Calculated properties

## ZrSeTe in Cm
TM results
density of states N(E) averaged over approximately EF ± 0.4 eV: 0.202 states/eV per atom

## orthorhombic Co6IrPt5 in #65
HSE06 results
density of states N(E) averaged over approximately EF ± 0.4 eV: 0.483 states/eV per atom
spin polarization near the Fermi level: -44.57 %
largest atomic spin magnetic moment: 2.395 μ_B

## WMo2NbSe8 in P3m1
rVV10 results
remark: without LO-TO splitting
highest-frequency Γ mode without LO–TO splitting: 323 cm⁻¹

## monoclinic C10H2Cl2O2S2 in #14, under 6 GPa
r2SCAN+D3(BJ) results
longest center-to-vertex distance in the H coordination polyhedron: 1.075 Å
relative volume variation: -19.38 %

## orthorhombic Ge2NbSi4W2 in #42
MS-PBEl results
density of states N(E) averaged over approximately EF ± 0.2 eV: 0.280 states/eV per atom

## TiNbAl6 in Cmmm
r2SCAN results
calculated E_gap: 0.00 eV

## rhombohedral CdPb2S4Sn in #166
BEEF-vdW results
hole effective mass mh* harmonically averaged over directions: 0.366 m₀

## tetragonal Cu5Pt3 in #119
HSE06 results
density of states N(E) averaged over approximately EF ± 0.2 eV: 0.286 states/eV per atom

## orthorhombic CaPbSn2Te4 in #74, ordered, space group Imma, 46% unlike pairs
HSE06 results
configurational energy (P2/m ordering taken as zero): 0.011 meV per atom

## rhombohedral bismuth in #166
BEEF-vdW results
V/N: 38.8 Å^3/atom
measured: volume 35.39 Å³/atom (diffraction)

## orthorhombic AsBIn3P3 in #38
r2SCAN results
heat of formation: -0.05 eV per atom

## monoclinic As4Ni2Pd2TiZr2 in #6, under biaxial strain of +1.5% in the (001) plane
PBEsol results
reflectance at 589 nm: 51.40 %
589 nm refractive index: 3.507
k at 589 nm: 2.924
193 nm refractive index: 1.831
k at 193 nm: 2.154

## tetragonal CIn2Sr4 in #141
r2SCAN results
density of states N(E) averaged over approximately EF ± 0.4 eV: 0.886 states/eV per atom

## tetragonal Mn2Mo3Ni3Pt2 in #123, +2% (110) biaxial strain, out-of-plane dimension fixed
r2SCAN results
remark: doubtful: the cells may be in different spin or electronic states, so their differences needn't come from the stated change
density of states N(E) averaged over approximately EF ± 0.2 eV: 0.693 states/eV per atom
spin polarization near the Fermi level: -4.55 %

## rhombohedral AgAl2CuPd4 in #166
PET-OMat-S (machine-learned potential) results
V/N: 14.7 Å^3/atom

## tetragonal Gd3Si2 in #127
r2SCAN results
remark: without LO-TO splitting
highest-frequency Γ mode without LO–TO splitting: 337 cm⁻¹

## tetragonal CaPbTe2 in #123
PET-OMAD-S (machine-learned potential) results
heat of formation: -1.01 eV per atom

## chalcopyrite CdGeAs2 in I-42d
N12 results
V/N: 25.0 Å^3/atom

## rhombohedral Fe6GaIr in #166
r2SCAN results
V/N: 12.5 Å^3/atom

## trigonal CdCl6InNa in #149
r2SCAN results
electron effective mass: 0.50 m₀

## triclinic C6H6N4O2 in #2, under 2 GPa
LDA results
remark: doubtful
electron effective mass: 2.57 m₀

## tetragonal Au4CaPt2 in #139, uniaxial ε_[110] = +2.4%, ε⊥ = 0
r2SCAN results
density of states N(E) averaged over approximately EF ± 0.2 eV: 0.389 states/eV per atom
strain energy: 6.909 meV per atom
uniaxial tensile stress (negative in compression): 4.698 GPa

## MnN2Se2 in C2/m, spins parallel
rev-vdW-DF2 results
V/N: 20.4 Å^3/atom

## orthorhombic CuGa2Ti in #63
HSE12 results
V/N: 14.8 Å^3/atom